Computed values

- HgBiS₂ (P3m1, trigonal): PBEsol density 7.178 g cm⁻³, avg. NN distance r_NN 2.576 Å, lattice parameter a 3.972 Å, c lattice constant 8.022 Å, mean Hg-site bond distance (CN = 3) 2.535 Å
- YCoGa₅ (P4/mmm, tetragonal): PBEsol computed E_gap 0.00 eV; vs lab value: band gap = 0 eV (a metal, no gap)
- LuNiFeO₄ (R3m, rhombohedral), biaxially strained by +3.6% in the (0001) plane: PBE lattice strain Δd/d_0 of the (0001) planes -3.911 %
- ordered Sn₀.₄₃₇₅Ge₀.₁₈₇₅Si₀.₃₇₅ (Pm, monoclinic): PET-MAD-S 1.6 (machine-learned potential) bulk modulus B_0 56 GPa
- LiRh (P6̄m2, hexagonal), constrained to the LiPt lattice: PBE DOS within ~0.2 eV of E_F 1.006 states/eV per atom, direction-averaged ω_p 6.703 eV, intraband plasma frequency ω_p (E ∥ ab) 8.188 eV, direction-averaged ρλ 7.290 10⁻¹⁶ Ω m², in-plane ρ_0 × λ (⊥ c) 4.900 10⁻¹⁶ Ω m²
- ReFeAs (P6̄2m, hexagonal), under 10 GPa: PBE ΔV/V -3.621 %
- FeCoPtNi (Pm, monoclinic): r2SCAN net magnetization 1.46 μB/atom; vs lab value: FeCoPtNi (alloy, Fm-3m): saturation moment per atom = 1.452 μB (50 K, isothermal magnetization)
- Sn₂Si₂Ge₃C (Fmm2, orthorhombic): rev-vdW-DF2 DOS(E_F) 0.019 states/eV per atom
- Ga₅C₃N (P6₃mc, hexagonal), constrained to the Al₅C₃N lattice: PBEsol avg. NN distance r_NN 1.925 Å, Ga-site bond distance averaged over the first neighbor shell 1.960 Å
- ordered Sn₀.₇₅Ge₀.₂₅O₂ (I4̄2m, tetragonal), under 15 GPa: LDA computed E_gap 1.62 eV
- AlSbP2Br2 (P2/m), at 1 GPa: LAK computed E_gap 0.00 eV
- Ag₂Br₃ (R3̄c, rhombohedral): PBEsol volume per atom 25.2 Å³/atom
- La₂ScGaO₆ (Fm3̄m, cubic): MACE-MPA-0 (machine-learned potential) longitudinal wave velocity of the polycrystalline aggregate 6.027 km s⁻¹, transverse elastic wave velocity in the polycrystal 2.602 km s⁻¹, Debye temperature derived from elastic moduli 375.6 K
- CsLuCuO3 (Imm2): PBEsol computed E_gap 0.00 eV
- PtZrTiS₆, 2D form, constrained to the HfZrTiS₆ lattice: PBE E_vac − E_CBM 5.33 eV
- NaMgP (P63mc): LDA lowest q = 0 optical phonon frequency ν_opt (minus sign if imaginary) 63.26 cm^-1
- PbGeAs₂ (R3m, rhombohedral), constrained to the PbSiAs₂ lattice: PBEsol DOS within ~0.2 eV of E_F 0.421 states/eV per atom, Fermi velocity averaged over the Fermi surface 6.804 10⁵ m/s
- barium metastannate (BaSnO₃) (Imma, orthorhombic), +1.6% uniaxial strain parallel to [001]: PET-MAD-S 1.6+D3(BJ) (machine-learned potential) (remark: doubtful) volume per atom 14.1 Å³/atom; vs lab value: unstrained BaSnO3 (Pm-3m): volume = 13.87 Å³/atom (diffraction)
- Pd₆AlBBi (P6̄, hexagonal): SevenNet-l3i5 (machine-learned potential) volume per atom 15.3 Å³/atom
- CsHgBr₃ (I4/mcm, tetragonal), under 0.5 GPa: PBE enthalpy relative to the Pm3̄m phase -1.19 meV/atom
- Co₃CuIn₂ (P6̄m2, hexagonal), under 12 GPa: WC DOS within ~0.2 eV of E_F 1.442 states/eV per atom, DOS spin polarization near E_F -70.59 %, largest atomic spin magnetic moment 1.218 μB
- GaTaC2 (P3m1): PET-OMAD-S (machine-learned potential) lowest q = 0 optical phonon frequency ν_opt (minus sign if imaginary) 34.77 cm^-1
- AuIn₃ (C2/m, monoclinic): PET-OMat-S (machine-learned potential) (remark: doubtful) lowest q = 0 optical phonon frequency ν_opt (minus sign if imaginary) 36.45 cm^-1
- LiTiV2O6 (Cm): PBEsol lattice parameter a 12.37 Å, b-axis lattice constant 2.928 Å, c lattice constant 5.850 Å, density 4.081 g cm⁻³, avg. NN distance r_NN 1.928 Å, angle β between the conventional lattice vectors a and c 104.0 degrees
- SrMnNO₂ (P4/mmm, tetragonal): PBE E_form -1.47 eV atom⁻¹
- Ta3W2N5 (Amm2): r2SCAN DOS within ~0.2 eV of E_F 0.344 states/eV per atom
- InLi₃O₂ (Cmce, orthorhombic): PBEsol DOS within ~0.4 eV of E_F 0.354 states/eV per atom
- HfSiC₂ (R3m, rhombohedral), biaxially strained by -3% in the (0001) plane: SevenNet-l3i5+D3(BJ) (machine-learned potential) energy relative to the unstrained structure 26.99 meV/atom, half-trace of the in-plane stress tensor (compression negative) -11.42 GPa
- indium(II) telluride (InTe), 2D form: PBE computed direct band gap 1.382 eV
- alpha-nickel sulphide, P3̄m1 before relaxation: PBE E_form -0.28 eV atom⁻¹; vs lab value: formation enthalpy = -92.8 kJ/mol (NiAs type, 298 K)
- α-NaFeO2-type LiInSe2 (R-3m): PBE energy relative to the Pna21 phase 83.07 meV/atom
- CsKCr₂F₈ (P4/nmm, tetragonal): PBE+U net magnetization 0.00 μB/atom